Compound, Symmetry, Functional, Atomic volume [A^3/atom], observed
K₂ZrMoN₄, I4̄, DFT (r2SCAN), 18.5, -
Si₂(CN₂)N₂, Aea2, r²SCAN+D4, 13.1, -
Na2SiO3, Cmc21, r²SCAN+rVV10, 12.6, volume = 12.58 Å³/atom (diffraction)
Lu₄RuOs, I422, DFT (r2SCAN), 22.4, -
Ra₃Ba, Pm3̄m, DFT (r2SCAN), 72.4, -
LiPd₂Cu, Fm3̄m, DFT (r2SCAN), 13.1, -
KN3, R-3m, DFT (r2SCAN), 16.6, KN3 (I4/mcm): volume = 16.62 Å³/atom (diffraction)
Th₃IrAl₅, P6̄2m, DFT (r2SCAN), 22.1, -